Task: estimate the r2SCAN result for defect chalcopyrite mercury thiogallate.
Answer: V/N 23 A^3/atom
Measurements on HgGa2S4 (I-4) find a volume of 22.21 Å³/atom (diffraction).

Task: estimate the r2SCAN+rVV10 result for InHfSbS5 (P3m1).
Answer: V/N 24 A^3/atom

Task: estimate the r2SCAN+rVV10 result for TiCo$_{3}$S$_{5}$ (C2/m).
Answer: V/N 15 A^3/atom

Task: estimate the r2SCAN+U result for chalcocyanite (copper(II) sulfate).
Answer: V/N 11 A^3/atom
In the lab, CuSO4 (Pnma) shows a volume of 11.36 Å³/atom (diffraction).

Q: What does r2SCAN+rVV10 give for Al$_{2}$Te$_{2}$S (Cc)?
A: The V/N is 29 A^3/atom.

Q: What does r2SCAN+rVV10 give for SnZrS$_{4}$ (P2/m)?
A: The V/N is 23 A^3/atom.

Task: estimate the HSE06 result for V$_{2}$Mg$_{3}$O$_{5}$ (C2/m).
Answer: V/N 10 A^3/atom

Q: What does r2SCAN+rVV10 give for Zr$_{3}$Sc$_{2}$S$_{5}$ (P-6m2)?
A: The V/N is 18 A^3/atom.

Q: What does r2SCAN+U give for Ni$_{2}$Te$_{3}$O$_{8}$ (C2/c)?
A: The V/N is 14 A^3/atom.

Task: estimate the r2SCAN+rVV10 result for WSnHfSe$_{6}$ (P3m1).
Answer: V/N 24 A^3/atom

Q: What does r2SCAN give for IrNiMnScY (Pmn2$_{1}$)?
A: The V/N is 18 A^3/atom.

Q: What does HSE06 give for Mo$_{2}$CaO$_{4}$ (I-4m2)?
A: The V/N is 12 A^3/atom.